Calculated properties

K7Ca8PbBi8Cl48 (P-1); HSEsol (remark: the magnetic order is undecided); largest atomic moment 0.28 μB; magnetisation 0.01 T
MgCoGe2 (Cmcm), (010) surface, no spin; r²SCAN; work function 3.66 eV
Mg2Cu3Si (P63/mmc), (10-12) surface; r²SCAN; surface energy 1.33 J/m2
CuTh$_2$ (#140); r²SCAN; shear modulus 31 GPa; Young's modulus 81 GPa
Li3Ni4Si2 (P-3m1); r²SCAN; density 5.36 g/cm³; energy above competing phases 23 meV/atom; cohesive energy 4.04 eV/atom; states at Fermi level 0.49 per eV per atom
Mg2Pt6B (P4/mmm), interstitial Na; r²SCAN; binding energy of one added Na atom -1.98 eV; voltage for one added Na atom -1.98 V; volume that one added Na atom takes up 17.6 Å³; change of the cell's net moment with one Na atom added 0.00 μB
Cr$_3$SiTa$_2$ (#194), (21-30) surface plane, without spin polarization; r²SCAN+rVV10; surface energy 3.78 J/m2
Zn8Se7S (F-43m), Au on Zn's site; r²SCAN, against HSE06's band edges; defect's acceptor level, above the valence-band top 1.01 eV; defect's deepest level, from the nearer band edge 1.01 eV
cubic Y2O3 (Ia-3); an estimate of Ce³⁺'s light (r²SCAN+U ΔSCF and a learned potential's force constants, scaled to measurement); estimated energy of Ce³⁺'s 5d-4f emission 1.95 eV
CoFeMn$_2$P$_2$ (#26); r²SCAN; largest atomic moment 3.46 μB; magnetisation 0.00 T; size of the spin polarisation at Fermi level 0.00 %; lead of parallel spins over the best other order -18 meV per magnetic atom
ordered Mg$_{0.25}$Zn$_{0.75}$O (#8); an optimally tuned hybrid with spin-orbit coupling; calculated band gap 4.18 eV; vs experiment: Mg0.25Zn0.75O (alloy, wurtzite, P63mc): band gap = 3.8 eV (film, 300 K, optical absorption)
titanium carbosilicide MAX phase, point defect V$_{\mathrm{Si}}^{×}$, under silicon-rich conditions; r²SCAN; formation energy 2.00 eV
Zr3SnN (Pm-3m); r²SCAN; formation energy -0.94 eV/atom
AsHgInSe (#160); r²SCAN; net magnetic moment 0.00 μB/atom
IrCuAl2 (Cmme); r²SCAN+rVV10; net magnetic moment 0.00 μB/atom
ilmenite-type MgGeO3 (R-3); PBE0; volume 9.7 Å³/atom; vs experiment: volume = 9.67 Å³/atom (diffraction)
Tl2CdGeTe4 (I-42m); HSE06+D3; calculated least direct gap 0.45 eV; calculated band gap with spin-orbit coupling 0.26 eV; density 7.74 g/cm³; energy above competing phases -20 meV/atom
Pb$_4$(CO$_3$)I$_6$·H$_2$O (#11); r²SCAN+rVV10; calculated band gap 2.42 eV
Pt3VC32S16F48 (P-1); HSE; calculated band gap 0.87 eV
SSn$_3$Zr$_5$ (#193), (11-22) surface plane; PET-MAD, on structures that it relaxed and DFT didn't (remark: on (11−22), next to Zr); barrier to splitting adsorbed N2 by a learned potential, which relaxed the structures 0.93 eV; transition-state energy for splitting N2 by a learned potential, which relaxed the structures -1.31 eV; energy of N2's fragments side by side by a learned potential, which relaxed the structures -3.35 eV
Ge$_2$KLuO$_6$ (#15), (11-1) surface plane; r²SCAN+rVV10; ionization energy 5.78 eV
Au$_3$Pd$_4$Zn (#139); r²SCAN; formation energy -0.23 eV/atom
ordered Cd$_{0.5}$Zn$_{0.5}$Te (#122); a search for surface states (r²SCAN+rVV10) (remark: may differ on a face or cut of like energy); calculated semilocal surface band gap 1.45 eV
In$_2$S$_3$SeZn (#1); the study of doping limits (r²SCAN+rVV10, against HSE06's band edges); p-type doping limit above the valence-band top 1.04 eV; n-type doping limit below the conduction-band bottom 0.16 eV; higher doping limit 1.04 eV
BiHgSb (#156); r²SCAN; net magnetic moment 0.00 μB/atom
O$_{48}$Sr$_{16}$Ta$_7$VY$_8$ (#87); mBJ; calculated band gap in mBJ 2.78 eV
Bi$_5$MnNd$_3$ (#193); r²SCAN+rVV10 (remark: 4f moments left out); largest atomic moment 4.16 μB; magnetisation 0.17 T; size of the spin polarisation at Fermi level 30 %; lead of parallel spins over the best other order 40 meV per magnetic atom
Y2CoC (Immm); r²SCAN+rVV10; volume 20.2 Å³/atom
ordered In$_{0.5}$Al$_{0.5}$P (#115), (112) surface plane; r²SCAN; surface energy 0.86 J/m2
SrWN3 (P21/c); HSE; volume 14.8 Å³/atom
YSe$_2$ (yttrium diselenide) (#12); HSE; calculated band gap 2.36 eV
IrSeSn (#14); r²SCAN+rVV10; formation energy -0.47 eV/atom